Formula; Space group; System; lab value; Theory; Remark; Result
SnPdPtSi; Pmc2_1; on the lattice of PtPdGeSi; -; LAK; -; density of states within about 0.2 eV of the Fermi level 0.184 states/eV per atom
AlYO3; R-3c; +0.5% biaxial strain in the (0001) plane; -; GGA-PBEsol; without LO-TO splitting; top optical phonon 754 cm-1
Sn4SSe5Te2; P3m1; -; -; revTPSS; -; density of states within about 0.4 eV of the Fermi level 0.264 states/eV per atom
Ta3CrV2C6; C2/m; +2.4% biaxial strain in the (100) plane; -; GGA-PBE; -; net moment 0.1 μB/atom
Cu; Fm-3m; -; volume = 11.81 Å³/atom (diffraction); r²SCAN; -; volume 11 Å³/atom
MgZnS2; Cm; -1.2% biaxial strain in the (001) plane; -; r²SCAN; -; calculated band gap 3.5 eV
Nb2AsP3; Cm; -2.25% uniaxial strain along [001]; -; GGA-PBEsol; -; volume 16 Å³/atom
ZnSiN2; R3m; -; -; GGA-PBE; doubtful; static permittivity 11